compound	symmetry	case	method	remark	result	observed
Hg2ZnTe3	C2	-	GGA-PBEsol	-	wavenumber of the lowest-lying optical phonon at the Brillouin zone centre (negative if imaginary) 27.30 cm⁻¹	-
rhombohedral RbO3Cl	No. 160	-0.8% [1-100] uniaxial strain	GGA-PBE	-	V/N 20 Å^3/atom	unstrained RbO3Cl (R3m): volume = 17.51 Å³/atom (diffraction)
tetragonal Mn3Co3Ni2N2	No. 99	-	optB88-vdW	doubtful: it includes the strain energy of another functional's geometry	formation energy from the elements -0.1 eV atom⁻¹	-
cubic Li3NbS4	No. 215	+2.25% equibiaxial strain in (001), other strain components zero	optB88-vdW	without LO-TO splitting	top zone-centre optical mode 478 cm⁻¹	-
trigonal Ca2SbCl	No. 156	-	PET-OMat-S (machine-learned potential)	-	V/N 35 Å^3/atom	-
ScBCO	-	isolated sheet	GGA-PBE	-	calculated electronic band gap 0.5 eV	-
hexagonal CrMoN2	No. 187	-	MACE-MPA-0 (machine-learned potential)	not the ground state	formation energy from the elements -0.3 eV atom⁻¹	-
orthorhombic FePd3B2	No. 42	-	GGA-PBE	not the ground state	formation energy from the elements 0.0 eV atom⁻¹	-
orthorhombic potassium monofluorophosphate (K2PO3F)	No. 62	+2.4% [100] uniaxial strain	GGA-PBEsol	-	electron effective mass m* 0.53 m₀	-
hexagonal InSc3N4	No. 187	-	MACE-MPA-0 (machine-learned potential)	-	V/N 14 Å^3/atom	-
trigonal In3Al2BN6	No. 157	+0.5% [0001] uniaxial strain	GGA-PBE	-	wavenumber of the lowest-lying optical phonon at the Brillouin zone centre (negative if imaginary) 136.0 cm⁻¹	-
cubic rubidium bromide (RbBr)	No. 216	-	revPBE+D3(BJ)	-	formation energy from the elements -1.9 eV atom⁻¹	RbBr (Fm-3m): formation enthalpy = -389.2 kJ/mol (298 K)
tetragonal Cu2CN2	No. 139	-	MACE-MPA-0 (machine-learned potential)	-	formation energy from the elements 0.3 eV atom⁻¹	-
hexagonal cadmium telluride (CdTe)	No. 181	-2% [0001] uniaxial strain	GGA-PBEsol	-	V/N 30 Å^3/atom	unstrained CdTe (F-43m): volume = 34.01 Å³/atom (diffraction)
rhombohedral In6WO12	No. 148	(0001) biaxial strain, ε = +3%	LDA	-	m_h* (harmonic average over directions) 4.180 m₀	-
spinel manganese dioxide	-	-	GGA-PBE	-	mass per unit volume 4.312 g/cm³; mean nearest-neighbour (NN) spacing 1.919 Å; lattice parameter a 8.121 Å; ⟨d_NN⟩ (O site, 3-fold coordination) 1.919 Å	a = 8.03 Å (λ, powder, X-ray diffraction); MnO2 (pyrolusite, P42/mnm): density = 5 g/cm³ (specific gravity)